Formula	Symmetry	System	Method	Remark	Result	observed
Cd4MgHgSe5Te	Cm	-	DFT-PBEsol	-	transverse speed of sound in a polycrystal 1.565 km/s; elastic Debye temperature 171.1 K	-
ε-In2S3	-	-3% biaxial strain parallel to (11-20), zero out-of-plane strain	DFT-r2SCAN	without LO-TO splitting	highest zone-center phonon frequency 380 cm⁻¹	unstrained In2S3 (beta, I41/amd): highest zone-centre phonon = 368 cm⁻¹ (300 K, Raman)
MoAl2SrBa2O9	No. 164	-	DFT-r2SCAN	-	static dielectric constant 36.0	-
CuMo	No. 51	constrained to the MoPt lattice	DFT-r2SCAN	-	density of states within about 0.2 eV of the Fermi level 0.743 states/eV per atom; mean Fermi velocity 3.936 10⁵ m/s; Drude plasma energy (mean over directions) 5.345 eV; resistivity times mean free path, ρλ (mean over directions) 8.814 10⁻¹⁶ Ω m²	-
NaLi2PBr6	R-3	-	DFT-PBEsol	-	static dielectric constant 14.7	-
SnRb2Cl2I4	No. 12	-	DFT-r2SCAN	-	mean distance from the Sn site to its 2 nearest neighbours 2.485 Å	-
InSnSb	F-43m	on the lattice of InSnBi	PBEsol+D3(BJ)	-	computed band gap 0.00 eV	-
TiSi2C3	No. 186	under uniaxial strain of +3% in the [0001] direction	DFT-HSE06	-	computed band gap 1.59 eV	-
ordered Hg0.5Zn0.5Se	No. 156	-	PET-OMAD-S (machine-learned potential)	-	elastic constant C44 17.51 GPa; Poisson's ratio (Hill average) 0.345; longitudinal speed of sound in a polycrystal 3.404 km/s; transverse speed of sound in a polycrystal 1.656 km/s; elastic Debye temperature 188.2 K	-
Ca4N2BrI	R-3m	-	BEEF-vdW	-	formation energy -1.40 eV per atom	-
WC-type ZrSe	-	-	DFT-PBEsol	-	formation energy -1.48 eV per atom	-
InCuSiS4	No. 82	+0.5% equibiaxial strain in (001)	revM06	-	computed smallest direct gap 4.539 eV	-
Mg2PN3	Cmc21	-1% biaxial strain in the (100) plane	DFT-r2SCAN	-	longest distance from N to its first shell of neighbours 1.680 Å; strain normal to the (100) plane 0.705 %	-
InCsH4	No. 216	-	DFT (LDA)	-	static dielectric constant 5.6	-
ZrGeO4	I41/a	-1.5% biaxial strain in the (001) plane	DFT-PBEsol	-	volume 10.2 Å³ per atom	unstrained ZrGeO4 (I41/a): volume = 10.41 Å³/atom (diffraction)
TlSe-type In0.5Ga0.5Te	-	-	DFT (LDA)	without LO-TO splitting	highest zone-center phonon frequency 224 cm⁻¹	-